Calculations on trigonal GeBi2Sb2Te7 (space group P-3m1) (under uniaxial strain of +3% in the [11-20] direction) with LDA yield an average volume per atom of 31.4 Å³ per atom. With MEAM (force field), we obtain for orthorhombic MnFeNi2 intermetallic (space group Imm2) (+1.5% (001) biaxial strain) an average volume per atom of 11.7 Å³ per atom. Calculations on tetragonal Rb2HgF4 (rubidium mercury fluoride) (space group I4/mmm) (under 2 GPa pressure) with PET-OMAD-S (machine-learned potential) yield an average volume per atom of 19.5 Å³ per atom. With r²SCAN, we obtain for tetragonal TaNbC2 (tantalum niobium carbide) (space group P4/mmm) an average volume per atom of 11.2 Å³ per atom. Calculations on tetragonal BaCaSn2O6 (barium calcium tin oxide) (space group P4/mmm) with rigid-ion Morse (force field) yield an average volume per atom of 13.5 Å³ per atom. Calculations on cubic Pt2MnGa intermetallic (space group Fm-3m) with GGA-PBEsol yield an average volume per atom of 14.5 Å³ per atom. With GGA-PBEsol, we obtain for rhombohedral LaY3O6 (lanthanum yttrium oxide) (space group R3) (-1% (0001) biaxial strain) an average volume per atom of 14.7 Å³ per atom. With r²SCAN, we obtain for orthorhombic W3GeSi5 (space group Fmm2) (under uniaxial strain of -2% in the [001] direction) an average volume per atom of 13.5 Å³ per atom. Calculations on MoSTe (space group F-43m) with GGA-PBE yield an average volume per atom of 23.2 Å³ per atom. Calculations on tetragonal BaTiO3 (space group P4mm) (-0.8% (110) biaxial strain) with GGA-PBE yield an average volume per atom of 13.2 Å³ per atom. As measured, unstrained BaTiO3 (P4mm) has a volume of 12.86 Å³/atom (diffraction). Calculations on rhombohedral LiBiO3 (lithium bismuth oxide) (space group R-3c) with SevenNet-l3i5 (machine-learned potential) yield an average volume per atom of 12.6 Å³ per atom. With PET-OMat-S (machine-learned potential), we obtain for monoclinic MnFe3 intermetallic (space group C2/m) (under uniaxial strain of +1.5% in the [001] direction) an average volume per atom of 11.0 Å³ per atom.